Simulation summary

* YNiAuZn in R3m, +0.75% biaxial strain in the (0001) plane: r2SCAN (remark: without LO-TO splitting) top optical phonon 209 cm⁻¹
* tetragonal Al4SbAsBi2 in I-4: r2SCAN (remark: without LO-TO splitting) top optical phonon 344 cm⁻¹
* orthorhombic NbCuNi6 in Cmmm, (001) plane strained biaxially by -3%: HSE06 (remark: without LO-TO splitting) top optical phonon 297 cm⁻¹
* orthorhombic Cd2GaPN4 in Pmn21: PBEsol (remark: without LO-TO splitting) top optical phonon 918 cm⁻¹
* AgSbS in Pmn21: PET-OMat-S (machine-learned potential) (remark: without LO-TO splitting) top optical phonon 302 cm⁻¹
* orthorhombic RuCoAl in Cmcm: r2SCAN (remark: without LO-TO splitting) top optical phonon 418 cm⁻¹
* monoclinic Ga3BN2P2 in Pm: PET-OMat-S (machine-learned potential) (remark: without LO-TO splitting) top optical phonon 822 cm⁻¹
* tetragonal BaMgSb in I4/mmm: PBEsol (remark: without LO-TO splitting) top optical phonon 214 cm⁻¹
* orthorhombic Cd4MgSe2Te3 in Imm2: PET-OMat-S (machine-learned potential) (remark: without LO-TO splitting) top optical phonon 270 cm⁻¹
* orthorhombic Au2SiSe3 in Imm2: r2SCAN (remark: without LO-TO splitting) top optical phonon 424 cm⁻¹
* rhombohedral Zr4Pt3NiGe4 in R3m: PBEsol (remark: without LO-TO splitting) top optical phonon 264 cm⁻¹
* orthorhombic SrCuO2: PBEsol (remark: without LO-TO splitting) top optical phonon 577 cm⁻¹ [experiment: highest zone-centre phonon = 580 cm⁻¹ (single crystal, polarized far-infrared reflectivity fit)]
* hexagonal ScHf3Zr2 in P-62m: PET-OMat-S (machine-learned potential) (remark: without LO-TO splitting) top optical phonon 210 cm⁻¹
* monoclinic CaV2O6 in C2/m, (001) plane strained biaxially by -1.5%: PBEsol (remark: without LO-TO splitting) top optical phonon 996 cm⁻¹ [experiment: unstrained CaV2O6 (C2/m): highest zone-centre phonon = 958 cm⁻¹ (powder, Raman spectroscopy)]
* ZrTeS4 in P2/m, +5.4% shear strain between [100] and [010]: PET-OMat-S+D3(BJ) (machine-learned potential) (remark: without LO-TO splitting) top optical phonon 312 cm⁻¹
* orthorhombic ZnCdCu4O6 in Pmm2: PBEsol (remark: without LO-TO splitting) top optical phonon 553 cm⁻¹
* rhombohedral HfSeH2 in R3m, (0001) plane strained biaxially by -0.75%: rev-vdW-DF2 (remark: without LO-TO splitting) top optical phonon 1450 cm⁻¹
* MnCu4In in F-43m: r2SCAN (remark: without LO-TO splitting) top optical phonon 330 cm⁻¹
* tetragonal Pd4ZnGaP in P4/mmm: PET-OMat-S (machine-learned potential) (remark: without LO-TO splitting) top optical phonon 294 cm⁻¹
* orthorhombic NbCr3 in Immm, in the VCr3 lattice: PBEsol (remark: without LO-TO splitting) top optical phonon 394 cm⁻¹
* tetragonal NaIn3P2Te2 in P-4m2, (001) plane strained biaxially by -1%: CHGNet 0.3.0+D3(BJ) (machine-learned potential) (remark: without LO-TO splitting) top optical phonon 270 cm⁻¹
* tetragonal Mg4HgO5 in I4/m: r2SCAN (remark: without LO-TO splitting) top optical phonon 621 cm⁻¹
* monoclinic MgZnGe2As4 in Pc: PBEsol (remark: without LO-TO splitting) top optical phonon 301 cm⁻¹
* orthorhombic Cu5Ag3 in Amm2: HSE06 (remark: without LO-TO splitting) top optical phonon 204 cm⁻¹